Calculated properties

| Formula | Space group | Case | Theory | Result | measured |
|---|---|---|---|---|---|
| nickel nitride (Ni3N) | P6322 | - | r²SCAN | volume 9.6 Å³ per atom | - |
| ordered ScAs0.25P0.75 | Pm-3m | - | PET-OMAD-S (machine-learned potential) | volume 18.5 Å³ per atom | - |
| W2Ti | P-3m1 | - | GGA-PBEsol | phonon-limited resistivity at 300 K 14.4 μΩ cm | - |
| ScHf3N4 | Pm-3m | - | PET-OMAD-S (machine-learned potential) | transverse speed of sound in a polycrystal 3.787 km/s; elastic Debye temperature 556.2 K | - |
| Zn2CdSSe2 | I-4m2 | - | mBJ | hole mass (harmonic mean over directions) 0.451 m_e | - |
| ZnCuSTe | R3m | - | PET-OMat-S (machine-learned potential) | formation energy -0.28 eV per atom | - |
| HgCd2S3 | P3m1 | - | GGA-PBEsol | elastic constant C13 44.09 GPa; elastic constant C33 94.57 GPa; elastic constant C44 14.73 GPa; Poisson's ratio (Hill average) 0.373; longitudinal speed of sound in a polycrystal 3.820 km/s; transverse speed of sound in a polycrystal 1.721 km/s | - |
| delafossite silver indium oxide | R-3m | under biaxial strain of +4.5% in the (0001) plane | CHGNet 0.3.0 (machine-learned potential) | volume 16.5 Å³ per atom | unstrained AgInO2 (R-3m): volume 14.63 Å³/atom (diffraction) |